| formula | symmetry | system | measured | method | remark | result |
|---|---|---|---|---|---|---|
| GaSeBr7 | Pc | +2% strain along the [100] axis, no transverse cell relaxation | - | HSE06+D3(BJ) | - | calculated lowest direct band-gap energy E_dir 3.195 eV |
| C14H6Mn2O6 | P-1 | at 3 GPa | - | HLE17 | - | calculated lowest direct band-gap energy E_dir 2.724 eV |
| SiS | Cmc21 | +2.25% uniaxial strain along [100] | - | HSE06+D3(BJ) | doubtful: the cells may differ in a second way, such as a distortion that only some of them made, so their differences needn't come from the stated change | calculated lowest direct band-gap energy E_dir 0.777 eV |
| Sc2S2Te | Immm | (001) biaxial strain, ε = +3% | - | hybrid DFT (HSE06) | - | calculated lowest direct band-gap energy E_dir 2.129 eV; E(ε) − E(0) 17.73 meV atom⁻¹; ⟨σ_∥⟩ (tension positive) 3.697 GPa |
| NaLaAg2Cl6 | R3 | 6 GPa | - | evGW0@PBEsol | - | calculated lowest direct band-gap energy E_dir 4.891 eV |
| InCuSnS3 | Ama2 | - | - | DFT (r2SCAN) | - | calculated lowest direct band-gap energy E_dir 0.980 eV |
| Pb7S5SeTe | R3m | - | - | hybrid DFT (HSE06) | - | calculated lowest direct band-gap energy E_dir 0.872 eV |
| brannerite-type zinc metavanadate | - | under uniaxial strain of +1% in the [001] direction | unstrained ZnV2O6 (C2/m): smallest direct gap 2.6 eV (powder, diffuse reflectance) | HSE12 | - | calculated lowest direct band-gap energy E_dir 4.176 eV |
| hydrogen chloride (HCl) | I4mm | 1.5 GPa | - | DD-RSH-CAM | - | calculated lowest direct band-gap energy E_dir 9.102 eV |
| Zn2HgS2Te | I-4m2 | - | - | optB86b-vdW | - | calculated lowest direct band-gap energy E_dir 0.344 eV |
| CsTaI6 | C2/m | - | - | DD-RSH-CAM | - | calculated lowest direct band-gap energy E_dir 2.589 eV |
| Cd3Hg2ZnTe6 | P3m1 | (0001) biaxial strain, ε = +0.8% | - | DFT (r2SCAN) | - | calculated lowest direct band-gap energy E_dir 0.352 eV |
| Y2S2Se | R-3m | on the lattice of Bi2S2Se | - | HSE06+D3(BJ) | - | calculated lowest direct band-gap energy E_dir 3.745 eV |
| La6UO12 | R-3 | +1.5% biaxial strain in the (0001) plane | - | HISS | - | calculated lowest direct band-gap energy E_dir 4.575 eV; hole effective mass m_h* harmonically averaged over directions 3.209 m0 |
| C18H12F4 | P-1 | under uniaxial strain of -2% in the [010] direction | - | HSE06+D3 | - | calculated lowest direct band-gap energy E_dir 2.397 eV; E(ε) − E(0) -0.117 meV atom⁻¹; σ (uniaxial, tension positive) 0.047 GPa |
| LiYBr4 | P2/m | +2% strain along the [010] axis, no transverse cell relaxation | - | HSEsol | - | calculated lowest direct band-gap energy E_dir 4.290 eV |
| ordered RbAuSe0.5S2.5 | C2 | - | - | hybrid DFT (HSE06) | - | calculated lowest direct band-gap energy E_dir 2.900 eV |
| Rb2KCu3Bi2 | R-3m | constrained to the Rb2KCu3Sb2 lattice | - | PBEsol+D3(BJ) | - | calculated lowest direct band-gap energy E_dir 1.171 eV |
| Mn2GeSe4 | I-42m | -0.8% uniaxial strain along [001] | - | DFT (r2SCAN) | doubtful: it relaxed to a cell whose proportions differ from the given one's by over 8% | calculated lowest direct band-gap energy E_dir 2.094 eV |
| Sr2CuO2I | R-3m | - | - | HSEsol | - | calculated lowest direct band-gap energy E_dir 4.079 eV |
| hexagonal lanthana | P-3m1 | +5.4% shear, axes [11-20] and [1-100] | La2O3 (C-form, Ia-3): optical gap 5.6 eV (film, onset of strong absorption, UV absorption edge) | hybrid DFT (HSE06) | - | calculated lowest direct band-gap energy E_dir 5.443 eV; E(ε) − E(0) 6.567 meV atom⁻¹; τ 2.382 GPa |
| C2H10N2OSe3W | P21/c | - | - | DFT (LDA) | - | calculated lowest direct band-gap energy E_dir 2.015 eV |
| ZnH12TeO9 | R3 | - | - | DFT (LDA) | - | calculated lowest direct band-gap energy E_dir 4.276 eV |
| Ge2Sb2Se5 | Cm | under uniaxial strain of +0.5% in the [100] direction | - | mBJ | doubtful: the cells may differ in a second way, such as a distortion that only some of them made, so their differences needn't come from the stated change | calculated lowest direct band-gap energy E_dir 0.180 eV |